C6H8AuCl5N4 (C2/c): theory against experiment

Volume
- calculated, r²SCAN+rVV10: 13.54 Å³/atom
- expt.: 14.07 Å³/atom (213 K, diffraction)